{"compound": "Sr2NiCuSb2", "space_group": "P-6m2, hexagonal", "system": "+2.4% biaxial strain in the (0001) plane, other dimensions held", "method": "MACE-MPA-0 (machine-learned potential)", "lowest Γ-point phonon frequency excluding acoustic modes (imaginary reported as negative) [cm-1]": 59.62}
{"compound": "orthorhombic LaTaO4", "method": "r2SCAN meta-GGA", "lowest Γ-point phonon frequency excluding acoustic modes (imaginary reported as negative) [cm-1]": 54.38, "orientationally averaged electronic relative permittivity ε_r,∞": 4.692, "directionally averaged long-wavelength refractive index": 2.166, "observed": "LaTaO4 (monoclinic P21/c): electronic permittivity 4.63 (ceramic, 300 K, infrared reflectivity fit)"}
{"compound": "Cu2CdSiSeTe3", "space_group": "Cm, monoclinic", "system": "-3% uniaxial strain along [100], other dimensions held", "method": "GGA-PBEsol", "lowest Γ-point phonon frequency excluding acoustic modes (imaginary reported as negative) [cm-1]": 37.87}
{"compound": "ZnSnS3", "space_group": "R-3, rhombohedral", "method": "MACE-MPA-0+D3(BJ) (machine-learned potential)", "lowest Γ-point phonon frequency excluding acoustic modes (imaginary reported as negative) [cm-1]": 58.68}